Simulation summary

Experiment gives InSb (F-43m) a Poisson's ratio of 0.298 (isotropic average of measured elastic constants), a longitudinal speed of sound of 3.66 km/s (298 K), a transverse speed of sound of 1.91 km/s (293 K) and a Debye temperature of 206 K (calorimetric, limit T to 0 K). Experiment gives InSb (zincblende, F-43m) a Knoop hardness of 223 kgf/mm² (300 K). At the MACE-MPA-0 (machine-learned potential) level, wurtzite InSb shows an elastic stiffness constant C44 of 16.79 GPa, a Poisson's ratio νH in the Hill approximation of 0.304, a calculated Vickers hardness (empirical relation) of 2.698 GPa, a longitudinal acoustic velocity (polycrystalline average) of 3.413 km/s, a S-wave velocity of the polycrystalline material of 1.812 km/s and a θD from elastic constants of 182.4 K.